First-principles data

| Compound | Symmetry | System | Theory | Remark | Result | lab value |
|---|---|---|---|---|---|---|
| La2AuAl7 | P-4m2, #115 | - | DFT (PBEsol) | - | bulk modulus 81 GPa | - |
| KLaS2 | R-3m, #166 | +3% [1-100] uniaxial strain | DD-RSH-CAM+SOC | - | calculated smallest direct gap 4.508 eV | - |
| ordered NaGaS1.5Se0.5 | R3m, #160 | using the In2Ga2S3Se cell parameters | vdW-DF3-opt2 | - | density of states within about 0.2 eV of the Fermi level 0.681 states/eV per atom | - |
| Y2LiSi2 | P4/mbm, #127 | using the Y2IrSi2 cell parameters | hybrid DFT (HSE06) | - | calculated band gap 0.00 eV | - |
| Sr2Pd3Ge | R-3m | - | SevenNet-l3i5 (machine-learned potential) | - | shear modulus (Hill average) 22.18 GPa; Young's modulus (Hill average) 60.75 GPa; elastic constant C11 113.4 GPa; elastic constant C12 54.12 GPa; elastic constant C13 59.65 GPa; elastic constant C33 126.3 GPa | - |
| CaTe | P6_3/mmc, #194 | under 1.5 GPa pressure, NiAs-type starting geometry | QSGW | - | calculated smallest direct gap 3.876 eV | - |
| AuAlSnS4 | I-4, #82 | - | DFT (r2SCAN) | - | mean electron effective mass 0.23 electron masses | - |
| ordered Ba2As0.5P0.5 | P4/mmm, #123 | - | MACE-MPA-0 (machine-learned potential) | - | elastic constant C44 4.82 GPa; Poisson's ratio (Hill average) 0.360; longitudinal speed of sound in a polycrystal 2.922 km/s; transverse speed of sound in a polycrystal 1.368 km/s; elastic Debye temperature 134.8 K | - |
| ordered Cs0.25K0.25Rb0.5MgP | I4mm, #107 | under biaxial strain of +2% in the (100) plane, other dimensions fixed | evGW@r2SCAN | - | calculated smallest direct gap 2.725 eV | - |
| TaRuCu2 | I4/mmm, #139 | - | PBEsol+SOC | - | density of states within about 0.2 eV of the Fermi level 0.407 states/eV per atom; mean Fermi velocity 4.265 10⁵ m/s | - |
| Ti2ZnGe3 | Amm2, #38 | -2% (100) biaxial strain | PET-OMAD-S (machine-learned potential) | - | volume 14.9 Å³ per atom | - |
| SnGe2SiSe8 | P-4 | - | sX-LDA | - | calculated band gap 1.99 eV | - |
| NbNiIrPt | Pmmm, #47 | - | DFT (PBEsol) | - | lowest optical phonon at the zone centre (negative if imaginary) 79.04 cm⁻¹ | - |
| V3Mo | Immm, #71 | - | PET-OMAD-S (machine-learned potential) | without LO-TO splitting | highest zone-center phonon frequency 286 cm⁻¹ | - |
| MnO | Cmc2_1, #36 | -1% (001) biaxial strain | DFT (PBEsol) | doubtful: it relaxed to a cell whose proportions differ from the given one's by over 8% | volume 11.9 Å³ per atom | unstrained MnO (Fm-3m): volume = 10.97 Å³/atom (diffraction) |
| Sc2AlN3 | Pmmm, #47 | - | PET-OMat-S (machine-learned potential) | - | shear modulus (Hill average) 154.5 GPa; Young's modulus (Hill average) 371.7 GPa; Poisson's ratio (Hill average) 0.203; longitudinal speed of sound in a polycrystal 10.01 km/s; transverse speed of sound in a polycrystal 6.114 km/s; elastic Debye temperature 913.9 K | - |
| CuGa2AsS2 | I-4m2, #119 | - | r2SCAN+D4+SOC | - | calculated band gap 0.44 eV | - |
| IrS2 | P42/mnm | - | DFT (PBEsol) | - | volume 17.2 Å³ per atom | IrS2 (Pnma): volume = 16.54 Å³/atom (diffraction) |
| Ba2CuO3 | Immm, #71 | +1% uniaxial deformation along [001], cell otherwise fixed | DFT-LDA | - | density of states within about 0.2 eV of the Fermi level 0.121 states/eV per atom | - |
| ordered HgS0.25Se0.5Te0.25 | R3m, #160 | - | DFT (r2SCAN) | - | lowest optical phonon at the zone centre (negative if imaginary) 15.49 cm⁻¹ | - |
| Pb2CdSnTe4 | P4mm | -0.8% biaxial strain in the (110) plane | DFT (PBEsol) | - | lowest optical phonon at the zone centre (negative if imaginary) -29.04 cm⁻¹ | - |
| ordered HfS1.25Te0.75 | P3m1, #156 | - | hybrid DFT (HSE06) | doubtful: it includes the strain energy of another functional's geometry | formation energy -1.44 eV per atom | - |
| CdSiN2 | I-4m2, #119 | - | LAK | - | volume 20.0 Å³ per atom | - |
| YZnIn5 | P4/mmm | - | r2SCAN+SOC | - | density of states within about 0.2 eV of the Fermi level 0.394 states/eV per atom | - |